DFT results

Crystal  Space group  Theory  Remark  Polycrystalline longitudinal elastic wave velocity v$_{l}$ [km/s]  Polycrystalline transverse sound velocity [km/s]  Debye temperature derived from elastic moduli [K]  experiment
NaPtInPb  F-43m  PET-OMat-S (machine-learned potential)  -  2.758  1.113  135.2  -
fcc Fe  Fm-3m  SevenNet-0 (machine-learned potential)  not the ground state  3.526  2.491  365.4  Fe (Im-3m): transverse speed of sound = 3224 m/s (293 K, soft iron), Debye temperature = 477 K (compiled low-temperature limit); Fe (phase not stated): longitudinal speed of sound = 5950 m/s (polycrystal, 293 K, isotropic, unbounded solid)
FeCo$_{2}$O$_{4}$ spinel  -  PET-OMat-S (machine-learned potential)  -  7.234  3.535  549.6  -
NbTiMo$_{2}$  Fm$\bar{3}$m  PET-MAD-S 1.6 (machine-learned potential)  -  4.899  2.165  285.7  -
cubic dirubidium telluride  -  CHGNet 0.3.0 (machine-learned potential)  -  2.079  1.005  89.45  -
AuGa$_{2}$  Fm$\bar{3}$m  SevenNet-0 (machine-learned potential)  -  2.849  1.004  125.2  Debye temperature = 192 K (CaF2 type, calorimetric, from 1.4-4.2 K heat capacity, low-temperature calorimetry)
stannous sulfide  P6$_{3}$/mmc  DFT-LDA  -  4.100  2.132  247.9  SnS (Pnma): longitudinal speed of sound = 3715 m/s (ultrasonic pulse echo), transverse speed of sound = 1701 m/s (ultrasonic pulse echo), Debye temperature = 198 K (from elastic constants, ultrasonic pulse echo)
Sr$_{2}$HfGeO$_{6}$  Fm$\bar{3}$m  MACE-MPA-0+D3(BJ) (machine-learned potential)  -  6.699  3.882  554.4  -
B1 scandium(III) nitride  -  RPBE+SOC  -  9.607  5.955  860.2  Debye temperature = 721 K
L12 TiPd$_{3}$  -  SevenNet-l3i5 (machine-learned potential)  -  4.977  2.417  326.6  -
diamond-cubic Ge  Fd-3m  GFN1-xTB (tight binding)  -  4.782  2.574  295.0  longitudinal speed of sound = 5400 m/s (low frequency), transverse speed of sound = 3.18 km/s (298 K, quasi-isotropic), Debye temperature = 375 K (single crystal, from elastic constants, measured elastic constants)
HfAs  Fm$\bar{3}$m  PET-OMAD-S (machine-learned potential)  -  4.332  2.220  276.3  -
HLuO$_{2}$  Pa$\bar{3}$  PET-OMat-S+D3(BJ) (machine-learned potential)  -  5.354  2.739  425.3  -
Sc$_{3}$GaC  Pm$\bar{3}$m  RPBE  -  7.235  4.603  569.7  -
L12 Pd3Fe  Pm-3m  MACE-MPA-0 (machine-learned potential)  -  5.145  2.763  374.1  -
fcc elemental ruthenium  -  DFT (PBEsol)  -  7.043  4.074  567.3  Ru (P63/mmc): longitudinal speed of sound = 6.534 km/s (298 K); Ru (hcp, P63/mmc): transverse speed of sound = 3740 m/s; Ru (hexagonal, P63/mmc): Debye temperature = 600 K (approximate)